Simulation summary

Ta₂Pd₅Ir₅ (P2/m, #10) ((1,1) superlattice) was studied in HISS, where its volume equals 15 Å^3/atom.
Hf₂V₂FeRuNi₂ (Pmm2, #25) ((2,2) superlattice) was studied in PET-OMat-S (machine-learned potential), where its formation energy from the elements equals -0.3 eV per atom.
ordered IrSn₀.₅Ge₀.₅ (Pmma, #51) ((1,1) superlattice) was studied in r2SCAN, where its average distance d_avg from Ge to the 6 nearest atoms equals 2.628 angstrom.
Within r²SCAN+D3(BJ), a two-dimensional crystal of Ni₂AsSe₂ (bilayer, parallel stacking, Se over As) is found to have a lattice constant a of 3.566 angstrom, an average nearest-neighbor distance of 2.372 angstrom, an out-of-plane distance between the outermost atoms of 12.55 angstrom and a center-to-center interlayer distance of 7.712 angstrom.
Within r2SCAN, MgZrCo₂Ni₂ (P-4m2, #115) ((2,2) superlattice) is found to have a net magnetic moment μ of 0.5 μB per atom.
Nb5V5Pd2 (Pmmm) (1 + 1 superlattice) was studied in r2SCAN, where its formation energy from the elements equals 0.0 eV per atom.
La2CoNiCu2Si4 (P4mm) (1 + 1 superlattice) was studied in PET-OMat-S (machine-learned potential), where its θ_D^el equals 391.1 K.
Within r2SCAN, WGe₂ (tungsten digermanide) (I4/mmm, #139) is found to have an electronic density of states near the Fermi level (within about 0.4 eV) of 0.227 states/eV per atom.
MgHfNbC (P2/c, #13) ((2,2) superlattice) was studied in optB86b-vdW, where its electronic density of states near the Fermi level (within about 0.4 eV) equals 0.590 states/eV per atom.
Within LDA, ordered Pd₂AgAl₀.₅Ga₀.₅ (Pmmm, #47) ((1,1) superlattice) (remark: doubtful: it includes the strain energy of another functional's geometry) is found to have a formation energy from the elements of -0.5 eV per atom.
Ta₅V₅Cu₂ (Pmma, #51) ((2,2) superlattice) was studied in PET-OMAD-S (machine-learned potential), where its volume equals 15 Å^3/atom.
Within LDA, ordered CuSi₀.₅Ge₀.₅AsS (R3m, #160) ((1,1) superlattice) is found to have an electronic density of states near the Fermi level (within about 0.4 eV) of 0.083 states/eV per atom.
Within r²SCAN-L, CaCuBi (F-43m) is found to have a volume of 25 Å^3/atom.
Within HSE06, ordered Cs₀.₅Rb₀.₅CdSb (P4mm, #99) is found to have a formation energy from the elements of -0.5 eV per atom.
CaAuBi (P6₃mc, #186) was studied in SevenNet-0 (machine-learned potential), where its volume equals 27 Å^3/atom. Measurements on CaAuBi (F-43m) find a volume of 26.80 Å³/atom (diffraction).
SiSSe (C2/m, #12) was studied in LDA, where its computed band-gap energy equals 2.0 eV.
ordered Zr₀.₅Ti₀.₅Ir₃ (Fm-3m, #225) ((1,1) superlattice) was studied in PBEsol, where its volume equals 15 Å^3/atom.
LaYMnRh₂ (Pmmm, #47) ((1,1) superlattice) was studied in PET-OMat-S (machine-learned potential), where its volume equals 21 Å^3/atom.
MoAsP (Pmc2₁, #26) ((1,1) superlattice) was studied in PET-OMAD-S (machine-learned potential), where its Voigt–Reuss–Hill shear modulus equals 95.41 GPa, its isotropic Young's modulus in the Voigt–Reuss–Hill (VRH) scheme equals 239.6 GPa, its VRH Poisson's ratio equals 0.256, its longitudinal acoustic velocity (polycrystalline average) equals 6.354 km/s, its transverse sound velocity v_t of the polycrystalline aggregate equals 3.641 km/s and its θ_D^el equals 482.8 K.
Mg₂Rh₂Ga₃ (C2/m, #12) was studied in PET-OMat-S (machine-learned potential), where its Voigt–Reuss–Hill shear modulus equals 36.13 GPa, its isotropic Young's modulus in the Voigt–Reuss–Hill (VRH) scheme equals 94.64 GPa, its ω_max(Γ) of the simulation cell equals 265.9 cm^-1, its VRH Poisson's ratio equals 0.310, its longitudinal acoustic velocity (polycrystalline average) equals 4.517 km/s and its transverse sound velocity v_t of the polycrystalline aggregate equals 2.372 km/s.
Within BLYP+U, ordered Mg₀.₅Zn₀.₅S (P3m1, #156) ((3,3) superlattice) is found to have a m_e* of 0.22 m₀.
Ti₄PdCu (Cmmm, #65) was studied in MACE-MPA-0 (machine-learned potential), where its θ_D^el equals 385.9 K.
Within MACE-MPA-0 (machine-learned potential), ordered CaCoSn₀.₅Si₀.₅ (P4mm, #99) ((1,1) superlattice) is found to have a Voigt–Reuss–Hill shear modulus of 32.82 GPa, an isotropic Young's modulus in the Voigt–Reuss–Hill (VRH) scheme of 83.90 GPa, an ω_max(Γ) of the simulation cell of 295.6 cm^-1, a VRH Poisson's ratio of 0.278, a longitudinal acoustic velocity (polycrystalline average) of 4.746 km/s and a transverse sound velocity v_t of the polycrystalline aggregate of 2.630 km/s.
Within LDA, SrAgBiSe₃ (P2₁/m, #11) (remark: doubtful: it includes the strain energy of another functional's geometry) is found to have a formation energy from the elements of -0.9 eV per atom.
Within r2SCAN, ordered AgSbTe₀.₅Se₀.₅ (Pmc2₁, #26) ((1,1) superlattice) is found to have a crystallographic density D_x of 5.885 g/cm^3, an average nearest-neighbor distance of 2.669 angstrom, a lattice constant a of 4.446 angstrom, a unit-cell parameter b of 6.435 angstrom, a unit-cell parameter c of 13.13 angstrom and an average distance d_avg from Te to the 4 nearest atoms of 2.778 angstrom.
CuInSeS (P-4) (2 + 2 superlattice) was studied in AM05, where its computed band-gap energy equals 0.0 eV. In experiments on CuInSeS (alloy, I-42d), the band gap is 1.2 eV.
Within PBEsol, HfFeIr₂Co₂Al₂ (P-4m2, #115) is found to have an electronic density of states near the Fermi level (within about 0.4 eV) of 0.721 states/eV per atom, an electron spin polarization in an energy window around E_F of -37.68 % and a maximum site-projected spin moment of 2.926 Bohr magnetons.
ordered Ba₀.₂₅Sr₀.₇₅InAs₀.₅P₀.₅ (Cm, #8) ((2,2) superlattice) was studied in PET-MAD-S 1.6 (machine-learned potential), where its Voigt–Reuss–Hill shear modulus equals 19.71 GPa, its isotropic Young's modulus in the Voigt–Reuss–Hill (VRH) scheme equals 49.69 GPa, its VRH Poisson's ratio equals 0.261, its longitudinal acoustic velocity (polycrystalline average) equals 3.571 km/s, its transverse sound velocity v_t of the polycrystalline aggregate equals 2.032 km/s and its θ_D^el equals 213.9 K.
BaSrNi2Zn2Si2Ge2 (P2) (2 + 2 superlattice) was studied in PBEsol, where its volume equals 18 Å^3/atom.
Within TPSS, CsAlBiH (P3m1, #156) is found to have a volume of 31 Å^3/atom.
B33 ZrPt was studied in PBEsol, where its formation energy from the elements equals -1.1 eV per atom. Measurements on ZrPt (Cmcm) find a formation enthalpy of -190 kJ/mol, or -0.99 eV/atom.
Nb₄Cr₂IrRh (P4/mmm, #123) ((1,1) superlattice) was studied in PBEsol, where its formation energy from the elements equals -0.2 eV per atom.